Simulation summary

GW (G0W0@r²SCAN) gives KTaS4 (space group P1) (start: r²SCAN) a calculated band gap of 2.68 eV. r²SCAN+rVV10 predicts that LaS$_5$SiY (space group P2$_1$/c, #14) has a calculated band gap of 2.62 eV. r²SCANh gives orthorhombic gallium sesquiselenide (space group Imm2, #44) a calculated band gap of 1.66 eV. When Ga2Se3 (phase not stated) is measured, the band gap is 1.9 eV. r²SCAN+rVV10 predicts that Se$_5$SnZn$_3$ (space group C222, #21) has a calculated band gap of 1.40 eV. DFT-r2SCAN predicts that Ba3V4Ag3 (space group C2/m) (no spin) has a calculated band gap of 0.00 eV. DFT-HSE06 gives Sc2GeSe4 (space group Fd-3m) a calculated band gap of 1.26 eV. DFT-HSE06 gives ordered Sn$_{0.8}$Ge$_{0.2}$S$_2$ (space group R-3m, #166) a calculated band gap of 1.30 eV. DFT-r2SCAN gives Br$_3$GeRb$_5$Zn (space group P2$_1$/m, #11) a calculated band gap of 0.54 eV. r²SCAN+rVV10 gives Ge$_2$MgSe$_5$ (space group I-42d, #122) a calculated band gap of 2.06 eV. DFT-r2SCAN predicts that Co$_7$Pd$_2$S$_8$ (space group R3m, #160) has a calculated band gap of 0.00 eV. DFT-HSE06 predicts that NaPbNdIrO6 (space group P21) (remark: 4f levels left out) has a calculated band gap of 1.30 eV. DFT-r2SCAN gives VRu2B (space group I-4) a calculated band gap of 0.00 eV. DFT-r2SCAN predicts that ZnAl$_2$Se$_4$ (zinc aluminum selenide) (space group P-42c, #112) has a calculated band gap of 2.95 eV. In the lab, ZnAl2Se4 (I-4) shows a band gap of 3.52 eV (13 K, optical energy gap). r²SCAN+rVV10 gives TlBaF5 (space group C2/c) a calculated band gap of 3.63 eV. DFT-HSE06 gives CaAl$_2$O$_4$ (calcium monoaluminate) (space group P6$_3$, #173) a calculated band gap of 5.99 eV. r²SCAN+rVV10 gives V3Te2 (space group I4/mmm) a calculated band gap of 0.00 eV. GW (G0W0@r²SCAN) predicts that CsRbSc6In6(NO2)2F40 (space group Pm) has a calculated band gap of 7.91 eV. DFT-r2SCAN gives O$_5$Sr$_2$Te (space group Pnma, #62) (no spin) a calculated band gap of 2.73 eV. DFT-r2SCAN gives BaC$_3$Mg$_2$Y$_2$ (space group P2$_1$/m, #11) a calculated band gap of 0.00 eV. r²SCAN+rVV10 gives CuLaSiTe$_4$ (space group P-42m, #111) (no spin) a calculated band gap of 0.11 eV. r²SCAN+rVV10 predicts that Sb$_4$Ta$_3$ (space group P6$_3$/m, #176) has a calculated band gap of 0.00 eV. DFT-HSE06 predicts that Br$_2$Hg$_2$Se$_2$Zn (space group C2, #5) has a calculated band gap of 2.25 eV. DFT-HSE06 predicts that CuInZn (space group Imma, #74) has a calculated band gap of 0.00 eV. DFT-r2SCAN gives Ga$_3$LaO$_6$ (space group C2/c, #15) a calculated band gap of 4.03 eV.